We ran r²SCAN on Na6ZnSe3S (space group P6_3mc) and found that its enthalpy of formation is -1.23 eV per atom.
When intermetallic Pd2Au3Ag (space group C2/m) is calculated with r²SCAN, the enthalpy of formation is -0.09 eV per atom.
We ran PBE on NaTl (space group Fd-3m) (remark: doubtful: it includes the strain energy of another functional's geometry) and found that its enthalpy of formation is -0.11 eV per atom. Experiment gives it a formation enthalpy of -37.65 kJ/mol, or -0.1951 eV/atom (quoted from Kubaschewski).
We ran MACE-MPA-0 (machine-learned potential) on ordered Ge0.5Si0.5O2 (space group P2_1) and found that its enthalpy of formation is -2.38 eV per atom.
When WP2 (space group Cmc21) is calculated with PET-MAD-S 1.6 (machine-learned potential), the enthalpy of formation is -0.40 eV per atom.
When a freestanding sheet of HfSeTe (space group P3m1) (1-layer slab) is calculated with PBE (remark: doubtful: it includes the strain energy of another functional's geometry), the enthalpy of formation is -1.09 eV per atom.
When GeHf5N8 (space group Pm) is calculated with SCAN (remark: doubtful: it includes the strain energy of another functional's geometry), the enthalpy of formation is -1.51 eV per atom.
We ran PET-MAD-S 1.6+D3(BJ) (machine-learned potential) on a freestanding sheet of yttrium lutetium chloride (YLuCl6) (space group C2) (1-layer slab) and found that its enthalpy of formation is -2.62 eV per atom.
We ran LAK on ordered Mg0.5Hg0.5Se0.5Te0.5 (space group R3m) (remark: doubtful: it includes the strain energy of another functional's geometry) and found that its enthalpy of formation is -0.60 eV per atom.
We ran PBE on alpha-cristobalite silica (remark: doubtful: it includes the strain energy of another functional's geometry) and found that its enthalpy of formation is -2.77 eV per atom. Measurements on it find a formation enthalpy of -908.3 kJ/mol (298 K).
When indium gallium sulfide (InGaS3) (space group Cc) is calculated with PET-OMAD-S (machine-learned potential), the enthalpy of formation is -0.61 eV per atom.
We ran PBE on zirconium copper silicide (Zr3Cu4Si2) (space group P-62m) (remark: doubtful: it includes the strain energy of another functional's geometry) and found that its enthalpy of formation is -0.54 eV per atom.
We ran PBE on LiF (space group Fm-3m) and found that its enthalpy of formation is -2.96 eV per atom. In the lab, it shows a formation enthalpy of -147.45 kcal/mol, or -3.197 eV/atom (single crystal, 298.15 K).
When ordered Zn0.5Cd0.5Bi2O6 (space group Pm) is calculated with BLYP (remark: doubtful: it includes the strain energy of another functional's geometry), the enthalpy of formation is -0.70 eV per atom.
We ran PBEsol on ZnSnO3 (space group C2/m) and found that its enthalpy of formation is -1.64 eV per atom.
We ran PBE on Nb3AsP2 (space group Cm) (remark: doubtful: it includes the strain energy of another functional's geometry) and found that its enthalpy of formation is -0.88 eV per atom.
When tin platinum selenide (SnPtSe4) (space group P2/m) is calculated with r2SCAN+SOC (remark: doubtful: it includes the strain energy of another functional's geometry), the enthalpy of formation is -0.41 eV per atom.
When manganese arsenide (space group Pnma) is calculated with PBE (remark: doubtful: it includes the strain energy of another functional's geometry), the enthalpy of formation is -0.27 eV per atom. Experiment gives MnAs (P63/mmc) a formation enthalpy of -13.7 kcal/mol (298 K).
We ran PBE+D3(BJ) on a freestanding sheet of MoReS3Se (space group Pmn2_1) (1-layer slab) and found that its enthalpy of formation is -0.52 eV per atom.
We ran PET-MAD-S 1.6+D3(BJ) (machine-learned potential) on BiInSb4Te9 (space group Cm) and found that its enthalpy of formation is -0.22 eV per atom.
We ran PBEsol on cadmium nickel oxide (CdNi2O4) (space group Fd-3m) and found that its enthalpy of formation is -0.89 eV per atom.
When intermetallic Ta2W3Mo2 (space group Fmm2) is calculated with PBEsol, the enthalpy of formation is -0.06 eV per atom.
We ran PBE on Zn2GeSiN4 (space group Pc) (remark: doubtful) and found that its enthalpy of formation is -0.43 eV per atom.
We ran PBE+D4 on CdMgZn3O5 (space group Cm) (remark: doubtful: it includes the strain energy of another functional's geometry) and found that its enthalpy of formation is -1.66 eV per atom.
We ran PBEsol on KMgNiO6I (space group P312) and found that its enthalpy of formation is -1.27 eV per atom.
When a sheet of MoReS2Se2 (space group Cm) (1 layer) is calculated with PET-MAD-S 1.6 (machine-learned potential) (remark: doubtful: it includes the strain energy of another functional's geometry), the enthalpy of formation is -0.55 eV per atom.
When InB2Sb3 (space group Imm2) is calculated with PBE, the enthalpy of formation is 0.38 eV per atom.
When zirconium titanium nitride (ZrTi2N3) (space group P-3m1) is calculated with PBEsol, the enthalpy of formation is -1.91 eV per atom.
When lithium metagermanate (space group Cmc2_1) is calculated with MACE-MPA-0 (machine-learned potential), the enthalpy of formation is -2.11 eV per atom.
When strontium bismuth antimonide (Sr4BiSb) (space group I4mm) is calculated with PBEsol, the enthalpy of formation is -0.84 eV per atom.
When Y2OTe2 (space group P-6m2) is calculated with SevenNet-0 (machine-learned potential), the enthalpy of formation is -1.95 eV per atom.
We ran SevenNet-l3i5 (machine-learned potential) on magnesium zinc oxide (Mg4Zn3O7) (space group C2/m) and found that its enthalpy of formation is -2.10 eV per atom.